DFT results

At the DFT-r2SCAN level, a V_{Sb}[0] center (site 1 of 3) in ordered AlP₀.₂₅Sb₀.₇₅ in R3m (supercell of 32 atoms) shows a mean outward shift of the defect site's first shell of neighbours of -0.201 Å and a largest shift of a host atom of 0.339 Å.
At the DFT-HSE06 level, the (010) surface of KAuCdS2 in P2/c (16.0 Å film) shows a calculated smallest direct gap of 3.197 eV.
According to DFT (LDA), the (010) facet of CdPb₂SSe₂ in Imm2 (8.9 Å thick) has an ionization energy of 4.75 eV.
At the DFT-r2SCAN level, an Au_{Cd} center in CdAs₂ in I4₁22 (1 out of 8) shows a substitution energy of 1.14 eV.
According to DFT-PBEsol, Rh4NiAuGa2 in P4/mmm has a density of states within about 0.4 eV of the Fermi level of 1.039 states/eV per atom, a spin polarisation near the Fermi level of -8.27 % and a largest spin moment on one atom of 0.684 μB.
According to DFT (LDA), the (010) surface of Rb2H2Te in C2/c (5.9 Å film) (remark: doubtful: it includes the strain energy of another functional's geometry) has a surface energy of 0.23 J/m2.
At the r2SCAN+SOC level, the (101̄0) facet of AuPtRh₂Mg₄ in R3̄m (6.4 Å thick) shows a work function of 4.07 eV.
At the DFT-PBEsol level, the (110) facet of full-Heusler AlCo₂Mn (4.0 Å thick) shows a work function of 4.77 eV.
According to CAM-B3LYP, W₂InKO₈ in P3̄m1 has a calculated widest gap near the Fermi level of 9.458 eV and a calculated gap between filled and empty levels of 9.458 eV.
According to DFT-HSE06, PtPdSn4 in P4/mmm has a density of states within about 0.4 eV of the Fermi level of 0.313 states/eV per atom.
At the DFT-HSE06 level, the (112̄0) facet of ordered Mg₀.₂₅Hg₀.₅Zn₀.₂₅S in R3m (8.0 Å thick) shows an electron affinity of 4.06 eV.
At the DFT-PBEsol level, the (101̄0) facet of Ga₆RhSr₂ in P3̄m1 (5.2 Å thick) shows a surface energy of 0.62 J/m2.
At the PBE0 level, IrScLiSb in F4̄3m shows a calculated widest gap near the Fermi level of 2.192 eV and a calculated gap between filled and empty levels of 2.192 eV.
At the DFT-r2SCAN level, rock-salt SrS in Fm-3m shows a static dielectric constant of 10.5. Experimentally, it has a static permittivity of 9.4.
At the DFT-r2SCAN level, AlGa₅InSb₇ in Cm shows a lattice constant a of 31.31 Å, a lattice constant b of 4.385 Å and a lattice constant c of 6.195 Å.
According to DFT-r2SCAN, CoTa₅ in Cmmm has a density of states within about 0.2 eV of the Fermi level of 0.863 states/eV per atom.
At the DFT-PBEsol level, ordered In₃Se₀.₂₅S₀.₇₅ in R3̄m shows an elastic constant C33 of 56.75 GPa, an elastic constant C44 of 25.77 GPa, a highest zone-centre vibration of the computed cell of 186.6 cm⁻¹, an energy of mixing from In3Se and In3S in the R-3m structure of 2.826 meV/atom, a Poisson's ratio (Hill average) of 0.329 and a longitudinal speed of sound in a polycrystal of 3.067 km/s.
According to DFT-HSE06, Al₄Pd₅Ta in P4/mmm (remark: doubtful: it includes the strain energy of another functional's geometry) has a formation energy of -0.90 eV/atom.
According to PET-MAD-S 1.6 (machine-learned potential), the (100) facet of Sn₂Pb₃Se₅ in Immm (8.5 Å thick) has a surface energy of 0.24 J/m2.
According to DFT-PBEsol, YKTe₄ in P4/nbm has an elastic constant C44 of 11.64 GPa, a highest zone-centre vibration of the computed cell of 167.6 cm⁻¹, a Poisson's ratio (Hill average) of 0.260, a longitudinal speed of sound in a polycrystal of 3.104 km/s, a transverse speed of sound in a polycrystal of 1.767 km/s and an elastic Debye temperature of 182.4 K.
At the r2SCAN+rVV10+SOC level, the (112̄0) facet of AuLiC₂ in P6̄m2 (13.1 Å thick) (remark: doubtful: it includes the strain energy of another functional's geometry) shows a surface energy of 0.44 J/m2.
At the WC level, the (010) facet of NbZr₃N₃ in Cmcm (9.0 Å thick) (remark: doubtful: it includes the strain energy of another functional's geometry) shows a surface energy of 1.71 J/m2.
According to DFT-HSE06, a Se_{O} center in IrRb₂O₂F₄ in C2/m (1 out of 8) (remark: doubtful) has a calculated widest gap near the Fermi level of 1.372 eV.
According to DFT-r2SCAN, a Zn_{Ga} center in GaIr₃Sc₂ in P3̄m1 (1 out of 6) has a lattice constant a of 4.446 Å, a lattice constant c of 10.88 Å, a mean distance from the doped site to its 8 nearest neighbours of 2.731 Å and a change in volume per atom of 0.055 %.
According to DFT-HSE06, kesterite ZnCu₂GeS₄ has a calculated widest gap near the Fermi level of 1.953 eV and a calculated gap between filled and empty levels of 1.953 eV. Measurements on it find a band gap of 2.25 eV (single crystal, spectroscopic ellipsometry at room temperature).
At the TM level, W6Ag in R-3 (remark: doubtful: it includes the strain energy of another functional's geometry) shows a formation energy of 0.28 eV/atom.
At the DFT-PBEsol level, a neutral Ti-on-In antisite in Ti3Au2In in P4/mmm (24-atom cell) shows a density of states within about 0.4 eV of the Fermi level of 1.232 states/eV per atom, a spin polarisation near the Fermi level of 0.46 % and a largest spin moment on one atom of 0.309 μB.
At the PET-MAD-S 1.6 (machine-learned potential) level, ScGa₅N₆ in C2/m shows a bulk modulus of 245 GPa.
At the DFT-HSE06 level, a Liᵢ[0] center in AlCdLa₃S₇ in P6₃ (24-atom supercell, referenced to the pure elements) (remark: doubtful: it includes the strain energy of another functional's geometry) shows a formation energy of 0.40 eV.
According to DFT-HSE06, the (010) surface of Mg2Ag3In in Cmmm (6.9 Å film) has a density of states within about 0.2 eV of the Fermi level of 0.305 states/eV per atom.
According to DFT-PBEsol, HgSn₅Se₆ in C2/m has a density of states within about 0.4 eV of the Fermi level of 0.295 states/eV per atom.
At the DFT-PBEsol level, a W_{Sc} center (13-fold site) in RuHfSc₄ in P4/mmm (1 out of 16) shows a density of states within about 0.4 eV of the Fermi level of 1.104 states/eV per atom.